DFT results

| Crystal | Symmetry | System | Method | Remark | Result | experiment |
|---|---|---|---|---|---|---|
| monoclinic Cd5ZnTe6 | C2/m, no. 12 | - | PET-MAD-S 1.6 (machine-learned potential) | - | ΔE_f -0.39 eV atom⁻¹ | - |
| ReO3-type tungstia | - | +2% biaxial strain in the (110) plane, other dimensions held | GW (G₀W₀@LDA) | - | calculated bandgap energy 1.06 eV | unstrained WO3 (phase not stated): band gap 2.7 eV (indirect, approximate) |
| orthorhombic Sn3Si5 | Amm2, no. 38 | - | PBE0 | - | calculated smallest valence-to-conduction band gap at the same k-point 1.082 eV | - |
| pyrochlore lutetium hafnate | - | - | SevenNet-0 (machine-learned potential) | without LO-TO splitting | highest optical phonon frequency at Γ 802 cm⁻¹ | - |
| SiC | P-6m2 | -2% uniaxial strain along [1-100] | GFN1-xTB (tight binding) | doubtful: this method may have relaxed the cell to another structure than the given one | effective mass of electrons 0.83 m₀ | unstrained SiC (alpha, wurtzite, P63mc): electron mass 0.6 m_e (300 K) |
| tetragonal zirconium(IV) oxide (ZrO2) | P4_2/nmc, no. 137 | +2% uniaxial strain along [110] | DFT (PBEsol) | - | E(ε) − E(0) 5.550 meV/atom; uniaxial tensile stress (negative in compression) 8.299 GPa | - |
| tetragonal NaYBi6 | P4/mmm, no. 123 | at 6 GPa | DFT (PBEsol) | - | electronic density of states near the Fermi level (within about 0.2 eV) 0.444 states/eV per atom | - |
| hexagonal KSr2AsBr2 | P-6m2, no. 187 | - | PET-MAD-S 1.6 (machine-learned potential) | - | arithmetic mean of the Voigt and Reuss shear moduli 14.44 GPa; Hill-averaged Young's modulus 36.62 GPa; C11 42.56 GPa; C12 19.60 GPa; C13 15.69 GPa; C33 50.07 GPa | - |
| L10 iron platinum | P4/mmm, no. 123 | - | DFT (PBE) | - | atomic volume 14.0 Å^3/atom | volume 13.80 Å³/atom (diffraction) |
| monoclinic SnSiS4 | P2, no. 3 | - | PBE+D3(BJ) | doubtful | directional harmonic mean hole mass ⟨1/m_h*⟩⁻¹ 1.643 m₀ | - |
| CuMnO2 | P-1 | at 2.5 GPa | HSE06 hybrid DFT | - | calculated bandgap energy 2.07 eV | - |
| AlBSb2 | Amm2 | - | r2SCAN+rVV10 | doubtful: it includes the strain energy of another functional's geometry | ΔE_f 0.71 eV atom⁻¹ | - |
| GeSi2O6 | C2 | - | DFT (PBEsol) | doubtful | directional harmonic mean hole mass ⟨1/m_h*⟩⁻¹ 3.528 m₀ | - |
| HfZrO4 | Pc | - | DFT (PBEsol) | - | atomic volume 11.1 Å^3/atom | - |
| Na2Mn2AsSb | P4mm | - | DFT (PBEsol) | - | lattice parameter a 4.160 Å; unit cell dimension c 7.246 Å; theoretical density 4.669 g/cm^3; avg. NN distance r_NN 2.732 Å; distance from sodium to the closest atom in its first coordination shell 3.106 Å; largest Na–ligand distance in the first coordination shell 3.631 Å | - |
| monoclinic SnGe2STe2 | Cm, no. 8 | -1% uniaxial strain along [010] | PW91 | - | calculated bandgap energy 0.51 eV | - |
| monoclinic Y2GaAlO6 | Cm, no. 8 | - | DFT (PBEsol) | doubtful | directional harmonic mean hole mass ⟨1/m_h*⟩⁻¹ 1.855 m₀ | - |
| A15 vanadium-gallium | - | - | PET-OMat-S (machine-learned potential) | - | atomic volume 13.7 Å^3/atom | - |
| tetragonal Cu2NF | P-4m2, no. 115 | -2.4% biaxial strain in the (001) plane, other dimensions held | DFT (PBE) | - | avg. NN distance r_NN 1.939 Å; distance from copper to the closest atom in its first coordination shell 1.868 Å; largest Cu–ligand distance in the first coordination shell 1.868 Å | - |
| hexagonal MoSnSe4 | P-6m2, no. 187 | - | r2SCAN+rVV10 | - | electronic density of states near the Fermi level (within about 0.2 eV) 0.266 states/eV per atom | - |
| Ti2PtPdSi2 | Pmn21 | - | DFT (PBE) | - | atomic volume 15.0 Å^3/atom | - |
| Hf3VB4 | Pm | - | PET-OMat-S (machine-learned potential) | - | bulk modulus B_0 198 GPa | - |
| rhombohedral CdFeSeTe | R3m, no. 160 | - | PET-OMat-S (machine-learned potential) | not the ground state | C44 12.78 GPa; VRH Poisson's ratio 0.354; v_L (polycrystal) 3.321 km s⁻¹; transverse sound velocity v_t of the polycrystalline aggregate 1.580 km s⁻¹; θ_D from the mean sound velocity 172.3 K | - |
| β-tungsten silicide | - | - | MACE-MPA-0 (machine-learned potential) | - | atomic volume 13.4 Å^3/atom | WSi2 (I4/mmm): volume 13.48 Å³/atom (diffraction) |